Simulation summary

Crystal & Space group & Case & experiment & Method & Remark & Result \\
\hline
CaSbO$_{3}$ & Pm$\bar{3}$m & - & - & LDA & - & average volume per atom 14 Å3/atom \\
AlNiTlF$_{6}$ & P$\bar{3}$1c & - & - & PBE+U & - & average volume per atom 13 Å3/atom \\
NiPtV & Imm2 & - & - & GGA-PBE & - & length of lattice vector a 2.688 Å; b lattice parameter 3.658 Å; unit-cell parameter c 8.021 Å; calculated density 12.83 g/cm^3; mean nearest-neighbor separation 2.606 Å; shortest Ni nearest-neighbour distance 2.595 Å \\
ordered SnS$_{0.4}$Se$_{0.6}$ & R$\bar{3}$m & - & - & PW91 & doubtful: so small a gap may close between the k-points & calculated VBM–CBM gap 0.0 eV \\
ordered Ga$_{0.5}$Al$_{0.5}$N & Cm & (010) biaxial strain, ε$_{∥}$ = +2%, ε$_{⊥}$ = 0 & - & GGA-PBE & - & electron effective mass 0.22 m_e \\
NiPdCo$_{2}$Ge$_{4}$ & Pm & under biaxial strain of +1.5% in the (001) plane & - & PET-MAD-S 1.6 (machine-learned potential) & - & average volume per atom 14 Å3/atom \\
WC & Cmcm & under uniaxial strain of -2.4% in the [100] direction & unstrained WC (P-6m2): volume = 10.32 Å³/atom (diffraction) & SevenNet-l3i5 (machine-learned potential) & - & average volume per atom 11 Å3/atom \\
NiAs-type MoN & P63/mmc & -3% uniaxial strain along [0001] & - & GGA-PBEsol & - & average DOS within approximately ±0.2 eV of the Fermi level 0.463 states/eV per atom; average Fermi velocity 6.918 10⁵ m/s; energy relative to the unstrained structure 19.47 meV atom⁻¹; stress along the uniaxial loading direction (positive for tension) -21.06 GPa \\
HgGa & Aem2 & - & - & r2SCAN+D3(BJ) & doubtful & average DOS within approximately ±0.2 eV of the Fermi level 0.311 states/eV per atom \\
ordered GaP$_{0.5}$As$_{0.5}$ & Pmn2$_{1}$ & under uniaxial strain of +2.4% in the [010] direction & - & GFN1-xTB (tight binding) & - & average volume per atom 23 Å3/atom \\
AlNiCsF$_{6}$ & Imma & - & - & r²SCAN & - & highest spin magnetic moment among all atomic sites 1.770 μB \\
WTi$_{2}$CN$_{2}$ & Imm2 & - & - & GGA-PBE & - & average volume per atom 10 Å3/atom \\